Simulation summary

In$_3$Al$_3$As$_4$P$_2$ in Cm, monoclinic
functional: r2SCAN-L
hole effective mass m$_h$* harmonically averaged over directions: 0.248 m_e

BaSr$_3$SeTe$_3$ in Amm2, orthorhombic, (010) biaxial strain, ε = -1%
functional: DFT (PBEsol)
hole effective mass m$_h$* harmonically averaged over directions: 0.372 m_e
strain energy: 2.299 meV per atom
mean biaxial stress (tension positive): -1.032 GPa

BaSrFe$_2$O$_6$ in P4/mmm, tetragonal
functional: PET-OMat-S (machine-learned potential)
elastic stiffness c44: 86.03 GPa
isotropic Poisson ratio (VRH): 0.231
speed of sound (longitudinal, polycrystalline): 6.268 km s⁻¹
polycrystalline shear wave velocity: 3.708 km s⁻¹
Θ$_D$ (elastic): 527.3 K

Ag2HfS2Se in C2/m, +2% uniaxial strain along [010], other dimensions held
functional: DFT (r2SCAN)
hole effective mass m$_h$* harmonically averaged over directions: 0.727 m_e
strain energy: 2.308 meV per atom
uniaxial stress σ (positive in tension): 1.701 GPa

WMoO6, sheet
functional: DFT (PBEsol)
remark: doubtful
electron affinity: 7.7 eV

yttrium hexaboride in Pm$\bar{3}$m, cubic, (110) biaxial strain, ε = +2%
functional: DFT (r2SCAN)
calculated energy gap: 0.0 eV

BaAl$_2$NbO$_6$ in I$\bar{4}$2m, tetragonal, under 2 GPa pressure
functional: DFT (PBEsol)
average DOS within approximately ±0.2 eV of the Fermi level: 0.579 states/eV per atom

cubic barium titanate in Pm$\bar{3}$m, cubic
functional: DFT (PBEsol)
softest optical mode frequency at q = 0 (negative if unstable): -187.7 cm-1
direction-averaged optical dielectric constant: 6.727
zero-frequency electronic refractive index (directional average): 2.594
birefringence Δn (n$_e$ − n$_o$): 0.000
measured: refractive index 2.42 (cubic, paraelectric phase at the Curie point); BaTiO3 (P4mm): electronic permittivity 5.4, size of the birefringence 0.097 (single crystal, at 450 nm)

Na$_2$SnS$_2$Te in Imm2, orthorhombic
functional: DFT (PBEsol)
ΔH$_f$: -0.7 eV/atom

LaCu$_2$BiO$_2$Te$_2$ in Cmm2, orthorhombic
functional: DFT (PBEsol)
median energy of optical excitations: 3.173 eV

CuAuSn in I4/mmm, tetragonal, uniaxial strain ∥ [100]: +3.6%, transverse dimensions constant
functional: hybrid DFT (HSE06)
average DOS within approximately ±0.2 eV of the Fermi level: 0.256 states/eV per atom
strain energy: 9.722 meV per atom
uniaxial stress σ (positive in tension): 4.407 GPa

CrRuP in Pnma, orthorhombic
functional: DFT (r2SCAN)
atomic volume: 13 Å³ per atom

magnesium sulfide in P6$_3$mc, hexagonal, initial symmetry P63mc
functional: DFT (r2SCAN)
lattice constant a: 4.000 angstrom
c-axis length: 52.15 angstrom
crystal density: 2.073 g/cm^3
mean nearest-neighbour distance: 2.447 angstrom
min. NN distance for Mg: 2.443 angstrom
measured: MgS (cubic, Fm-3m): density 2.68 g/cm³ (298 K)

Co$_2$AuCu$_2$In in P3m1, trigonal, under 4 GPa pressure
functional: DFT (PBEsol)
net magnetic moment μ: 0.3 μB per atom

Heusler NbCo$_2$Al in Fm$\bar{3}$m, cubic, under 2 GPa pressure
functional: hybrid DFT (HSE06)
average DOS within approximately ±0.2 eV of the Fermi level: 0.153 states/eV per atom
spin polarisation in the vicinity of the Fermi level: 75.92 %
largest local magnetic moment (spin contribution): 1.342 μB
measured: NbCo2Al (Fm-3m) at ambient pressure: ordered moment 0.67 μB (for Co)

FeIr$_3$ in Pm$\bar{3}$m, cubic, in the UIr$_3$ lattice
functional: DFT (PBEsol)
average DOS within approximately ±0.2 eV of the Fermi level: 1.193 states/eV per atom
average electron speed at the Fermi level: 3.015 10⁵ m/s
spin polarisation in the vicinity of the Fermi level: 29.15 %
Hill-averaged shear modulus G$_H$: 92.20 GPa
E$_{Hill}$: 221.2 GPa
elastic stiffness c11: 217.3 GPa

Al$_6$Se$_5$S in P3m1, trigonal, (0001) biaxial strain, ε = -3%
functional: EV93
remark: doubtful
effective mass of electrons: 0.64 m_e

Fe$_4$Ni$_2$GaPb in P$\bar{4}$m2, tetragonal
functional: SevenNet-l3i5 (machine-learned potential)
Hill-averaged shear modulus G$_H$: 31.84 GPa
E$_{Hill}$: 88.12 GPa
elastic stiffness c11: 187.5 GPa
elastic stiffness c12: 62.46 GPa
elastic stiffness c13: 127.0 GPa
elastic stiffness c33: 148.0 GPa

beta-quartz-type aluminum phosphate
functional: DFT (r2SCAN)
lattice constant a: 5.115 angstrom
c-axis length: 11.26 angstrom
crystal density: 2.382 g/cm^3
mean nearest-neighbour distance: 1.554 angstrom
shortest Al–neighbor distance in the first coordination shell: 1.729 angstrom
distance from aluminum to the furthest atom in its first coordination sphere: 1.729 angstrom
measured: a = 5.029, c = 11.05 Å (high-quartz, high-temperature form); AlPO4 (phase not stated): density 2.59 g/cm³ (298 K, hexagonal)

Pb$_2$Zn$_3$Se$_5$ in R3m, rhombohedral, under 3 GPa pressure
functional: DFT (PBEsol)
atomic volume: 26 Å³ per atom

SrSnHf$_2$O$_6$ in R3, rhombohedral
functional: DFT (r2SCAN)
elastic stiffness c13: 44.19 GPa
elastic stiffness c33: 60.75 GPa
elastic stiffness c44: 30.61 GPa
isotropic Poisson ratio (VRH): 0.288
speed of sound (longitudinal, polycrystalline): 4.205 km s⁻¹
polycrystalline shear wave velocity: 2.295 km s⁻¹

SiSSe in P2$_1$/c, monoclinic, [001] axis strained uniaxially by +2%
functional: r2SCAN+D3(BJ)
remark: doubtful: two programs disagree under rev-vdW-DF2
hole effective mass m$_h$* harmonically averaged over directions: 1.821 m_e

WPd$_6$Ga in P4/mmm, tetragonal, under biaxial strain of +2% in the (100) plane, other dimensions fixed
functional: DFT (r2SCAN)
mean nearest-neighbour distance: 2.751 angstrom
shortest Pd–neighbor distance in the first coordination shell: 2.740 angstrom
distance from palladium to the furthest atom in its first coordination sphere: 2.866 angstrom

Ca$_4$P$_2$HBr in R$\bar{3}$m, rhombohedral
functional: DFT (PBEsol)
atomic volume: 24 Å³ per atom